formula	space group	system	measured	method	heat of formation [eV/atom]
beta-trisilicon tetranitride	-	started as P63/m	formation enthalpy -828 kJ/mol (powder, 298.15 K, fluorine combustion calorimetry)	PBEsol	-1.26
ditantalum silicide (Ta2Si)	I4/mcm	-	formation enthalpy -30 kcal/mol (298 K)	PBE	-0.54
VMoCSi	P3m1	-	-	r2SCAN	-0.19
NbZrN2	P4/nmm	-	-	r2SCAN	-1.52